Computed values

Task: estimate the vdW-DF-C09 result for H$_2$MnO$_2$ (space group C2/m).
Answer: largest local magnetic moment (spin contribution) 4.481 μB
Experiment gives H2MnO2 (P-3m1) an ordered moment of 4.95 μB (for Mn, at a low temperature).

Task: estimate the HSE result for PuIn$_2$ (space group Cmmm) (biaxial ε$_∥$ = +1.5%, (100) plane) (remark: not the ground state; doubtful: the result may have an error that comes from the set-up or the analysis).
Answer: largest local magnetic moment (spin contribution) 5.027 μB

Q: What does HSE give for LiMnBiO (space group Pmma)?
A: The largest local magnetic moment (spin contribution) is 3.737 μB.

Q: What does LDA give for Rb$_2$LiCrH$_6$ (space group P-3m1)?
A: The largest local magnetic moment (spin contribution) is 2.817 μB.